First-principles data

| formula | space group | system | functional | remark | calculated E_g [eV] | measured |
|---|---|---|---|---|---|---|
| BiSbSeTe2 | Pm | - | DFT-LDA | doubtful: the gap is so narrow that the bands may be crossed or inverted | 0.10 | - |
| MgZnCd3O5 | Cm | - | PBE+D3 | - | 0.26 | - |
| orthorhombic CsPbBr3 | - | - | DFT-LDA | - | 2.71 | - |
| GeSe2 (110) surface | I-42d | 8.6 Å thick film | DFT (PBE) | - | 1.49 | bulk GeSe2 (amorphous): optical gap 2.24 eV (298 K, approximate) |
| CsRbH2 | P4/mmm | - | HSE06@PBE | - | 2.98 | - |
| CdCl2 | R-3m | atomically thin sheet, 1 ML | HSE06@PBE | - | 5.25 | bulk CdCl2 (R-3m): band gap 6.4 eV (single crystal, near-normal-incidence reflectance) |
| YScGa2O6 | R3 | - | DFT (PBEsol) | - | 3.51 | - |
| beta-Zn2V2O7 | - | - | GW (G₀W₀@PBE) | - | 3.62 | - |
| IrPd2NiGe2 | P21/m | (010) surface, 3.8 Å film | r2SCAN meta-GGA | - | 0.00 | - |
| Rh3Al (0001) surface | P63/mmc | 8.6 Å thick film | r2SCAN meta-GGA | - | 0.00 | - |
| NaN3 | C2/m | - | HSE06@PBE | - | 5.19 | - |
| CuPt | P4/mmm | - | revPBE | - | 0.00 | - |
| 1T-HfS2 | - | - | DFT-LDA | - | 0.67 | band gap 1.9 eV |
| BiSbTe3 | R3m | atomically thin sheet, 3-layer slab | PBE0@PBE | - | 0.96 | - |
| LiFeN (11-20) surface | P63mc | 8.8 Å thick film | BLYP | doubtful | 0.00 | - |
| Cd3ZnTe4 | Cm | (010) surface, 4.5 Å film | DFT (PBEsol) | - | 2.38 | - |